Calculated properties

formula  symmetry  case  functional  calculated smallest valence-to-conduction band gap at the same k-point [eV]  lab value
KSbS₂  No. 15  (001) surface plane, 5.9 Å thick film  PBE+D3(BJ)  1.508  bulk KSbS2 (C2/c): band gap = 1.67 eV (polycrystal, 300 K, database entry flagged as not calculated)
TlAs  No. 216  (110) surface plane, 9.0 Å thick film  GGA-PBEsol  0.319  -
Sc₂Ge₂S₅  No. 164  ultrathin sheet, 2 ML  rev-vdW-DF2  0.993  -
corundum-type gallium(III) oxide  -  (0001) surface plane, 9.0 Å thick film  HSE06@PBE  4.639  bulk Ga2O3 (α (corundum), R-3c): smallest direct gap = 5.3 eV
MgZnO2  P3m1  (11-20) surface, 6.5 Å film  GGA-PBEsol  2.221  MgZnO2 (alloy, P63mc): band gap = 4.5 eV (film)
WMoSe4  Pmmn  sheet, 1 layer  HSE06@PBE  1.956  bulk WMoSe4 (alloy, P63/mmc): smallest direct gap = 1.56 eV (optical absorption at room temperature)
β-silicon nitride  No. 176  (0001) surface plane, 4.4 Å thick film  WC  1.247  bulk Si3N4 (Fd-3m): band gap = 5.05 eV
indium monosulfide  No. 194  -  HSEsol  1.576  InS (β, orthorhombic): smallest direct gap = 2.58 eV
PdPtSe₄  No. 14  -  HSE  1.350  -
CIPSe  No. 163  ultrathin sheet, number of layers: 1  PBE+D3(BJ)  0.597  -
Lu2YN3  Immm  (010) surface, 7.2 Å film  HSE  1.235  -
zinc telluride  -  (101̄0)-oriented slab, ~11 Å thick  GGA-PBEsol  1.673  -